DFT results

DD-r²SCANH gives Zn$_3$CdMg$_2$O$_6$ in P3m1 (+0.8% biaxial strain in the (10-10) plane) a calculated E$_g$^dir of 3.901 eV.

DD-RSH-CAM predicts that AlB$_3$N$_4$ in P$\bar{4}$m2 has a calculated bandgap of 5.56 eV.

DFT (r2SCAN) gives KCN in Cc an average volume per atom of 22.8 A^3/atom.

SevenNet-0 (machine-learned potential) predicts that AlPt$_2$MgCd in I$\bar{4}$m2 has an elastic tensor component C$_{11}$ of 86.87 GPa, an elastic tensor component C$_{12}$ of 104.7 GPa, an elastic tensor component C$_{13}$ of 118.9 GPa, an elastic tensor component C$_{33}$ of 242.0 GPa and an elastic tensor component C$_{44}$ of -31.76 GPa.

hybrid DFT (HSE06) predicts that Nb2AuC in R-3m has a D(E) averaged from about 0.2 eV below to about 0.2 eV above E$_F$ of 0.410 states/eV per atom and a mean Fermi speed of 5.834 10⁵ m/s.

r²SCAN0 predicts that TlNaSSe in I2$_1$2$_1$2$_1$ has a calculated bandgap of 2.58 eV.

DFT (r2SCAN) predicts that Al$_2$TaHf in P4/mmm has a lattice parameter a of 4.112 angstrom, a cell length c of 4.141 angstrom, a density ρ of 9.805 g/cm³ and a mean nearest-neighbour (NN) spacing of 2.908 angstrom.

optB88-vdW gives BaCaZnMg in F-43m a D(E) averaged from about 0.2 eV below to about 0.2 eV above E$_F$ of 0.880 states/eV per atom and a mean Fermi speed of 3.504 10⁵ m/s.

BEEF-vdW gives AuRbF$_6$ in R$\bar{3}$ (remark: doubtful) a CBM effective mass of 5.43 m0.

HSEsol predicts that CsRb3Te2 in P-4m2 has a B$_0$ of 13 GPa.

DFT (r2SCAN) predicts that Nb4C2SeSTe2 in #8 (under biaxial strain of +1.5% in the (100) plane, other dimensions fixed) has a D(E) averaged from about 0.2 eV below to about 0.2 eV above E$_F$ of 0.182 states/eV per atom.

r²SCAN+D3(BJ)+SOC gives InAl2GaN2Sb2 in Pm a D(E) averaged from about 0.2 eV below to about 0.2 eV above E$_F$ of 0.140 states/eV per atom.

BEEF-vdW predicts that Cr$_2$Ta in Fd$\bar{3}$m (+2% uniaxial strain along [111], other dimensions held) has a D(E) averaged from about 0.2 eV below to about 0.2 eV above E$_F$ of 1.055 states/eV per atom, a strain energy per atom of 5.720 meV atom⁻¹ and an applied uniaxial stress (σ > 0 for tension) of 6.838 GPa.

hybrid DFT (HSE06) predicts that Cu$_2$NiCo in I$\bar{4}$m2 (remark: doubtful: the cells may be in different spin or electronic states, so their differences needn't come from the stated change) has a ΔE$_f$ of 0.00 eV per atom.

DFT (r2SCAN) gives Al$_3$NiTi$_2$ in R$\bar{3}$m an average volume per atom of 14.7 A^3/atom.

GFN1-xTB (tight binding) gives ZrSe3 in P21/m a lowest zone-center optical phonon frequency (negative if imaginary) of 47.10 cm-1.

DFT (PBEsol) gives CuInS2 in R3m a lattice parameter a of 3.883 angstrom, a cell length c of 19.05 angstrom, a density ρ of 4.855 g/cm³ and a mean nearest-neighbour (NN) spacing of 2.328 angstrom. As measured, CuInS2 (chalcopyrite, I-42d) has a density of 4.75 g/cm³.

WC gives Ni$_2$PdRhGe$_2$ in P4mm a D(E) averaged from about 0.2 eV below to about 0.2 eV above E$_F$ of 0.398 states/eV per atom.

DFT (r2SCAN) gives SiO$_2$ in Ima2 a calculated bandgap of 6.45 eV. In the lab, SiO2 (phase not stated) shows a band gap of 8.8 eV.

DFT (r2SCAN) predicts that Cd3SSeTe in Imm2 has a harmonic average of the effective mass of holes over crystal directions of 0.251 m0.

hybrid DFT (HSE06) gives Pt$_2$Ir$_2$Sr$_4$C$_3$N in Fmmm a D(E) averaged from about 0.4 eV below to about 0.4 eV above E$_F$ of 0.271 states/eV per atom.

DFT (PBEsol) predicts that InNi$_2$ in Fd$\bar{3}$m has a Poisson's ratio (Hill) of 0.397, an isotropic aggregate V$_P$ of 4.618 km/s, a speed of sound (shear waves, polycrystal) of 1.910 km/s and a Debye temperature from elastic wave velocities of 270.6 K.

optB88-vdW gives LiSc2NbO6 in R3 (+1.5% biaxial strain in the (0001) plane) a calculated E$_g$^dir of 3.853 eV.

DFT (r2SCAN) predicts that WMoSrBaO$_8$ in I$\bar{4}$m2 has a static dielectric constant of 7.1.

DFT (PBEsol) predicts that In$_2$Bi$_2$S$_5$O in P1 (-2.25% biaxial strain in the (010) plane) has an average volume per atom of 22.6 A^3/atom.

PET-OMAD-S+D3(BJ) (machine-learned potential) predicts that Ga$_2$Te$_2$Se in Cm (remark: doubtful: the cell and its end members may not have kept one structure) has an energy of mixing ΔE$_{mix}$ (reference states: Ga$_2$Se$_3$ and Ga$_2$Te$_3$, both in space group C2/m) of 19.01 meV atom⁻¹.

optB88-vdW predicts that ZnCd2STe2 in I-4m2 has a ΔE$_f$ of -0.54 eV per atom.

hybrid DFT (HSE06) predicts that Cs$_3$ClBr$_2$ in P$\bar{3}$m1 has an average volume per atom of 47.6 A^3/atom.

DFT (r2SCAN) gives Ti$_2$CSi MAX phase (+1% biaxial strain in the (0001) plane) a lowest zone-center optical phonon frequency (negative if imaginary) of 119.8 cm-1.

MEAM (force field) gives B20 AlPt an average volume per atom of 14.5 A^3/atom.

hybrid DFT (HSE06) predicts that Al$_2$GaNiRh$_2$Ti$_3$ in Amm2 has a calculated bandgap of 0.00 eV.

optB88-vdW predicts that AuBa in P6$_3$/mmc has an average volume per atom of 39.4 A^3/atom. Experimentally, AuBa (Pnma) has a volume of 32.83 Å³/atom (diffraction).